Computed values

Within DFT (r2SCAN), Na2CdZrO4 (I-4) is found to have a ΔHf of -2.26 eV per atom.
Within DFT (PBEsol), CdHg4SSe4 (Imm2) is found to have a B0 of 53 GPa.
When unstrained Mg2SiO4 (forsterite, Pnma) is measured, the size of the birefringence is 0.035 (at 589 nm, gamma minus alpha). When unstrained Mg2SiO4 (olivine) is measured, the refractive index is 1.651 (at 589 nm, mean index). magnesium orthosilicate (Mg2SiO4) (P-3m1) (+3% biaxial strain in the (0001) plane) was studied in r2SCAN+D3(BJ)-ATM, where its frequency of the lowest Γ-point optical mode (negative values denote imaginary frequencies) equals 163.0 1/cm, its one-third of the trace of the high-frequency dielectric tensor equals 2.694, its orientationally averaged refractive index in the long-wavelength limit equals 1.641 and its optical birefringence (extraordinary minus ordinary) equals 0.013.
MgLa2Ga3 (P4/mmm) was studied in DFT (PBEsol), where its N(E) within ~0.2 eV of EF equals 0.657 states/eV per atom, its Voigt–Reuss–Hill shear modulus equals 28.94 GPa, its VRH-averaged elastic modulus E equals 74.30 GPa, its c11 equals 68.82 GPa, its c12 equals 49.08 GPa and its c13 equals 44.68 GPa.
Within SCAN+rVV10, WMo2Se2Te4 (P3m1) (-2% biaxial strain in the (0001) plane) is found to have an atomic volume of 23.6 Å3/atom.
Ta6GaSi (Pm-3) was studied in PET-OMat-S (machine-learned potential), where its ΔHf equals -0.18 eV per atom.
In experiments on unstrained TaNO (P21/c), the highest zone-centre phonon is 835 cm⁻¹ (powder, Raman at ambient conditions). Within DFT (r2SCAN), gamma-TaNO (+1.2% biaxial strain in the (100) plane) (remark: without LO-TO splitting) is found to have a maximum zone-center phonon frequency (no LO-TO splitting) of 962 1/cm.
barium hexafluorostannate (BaSnF6) (R-3m) (-2% uniaxial strain along [11-20]) was studied in PBEsol+D3, where its calculated minimum direct band gap equals 4.537 eV.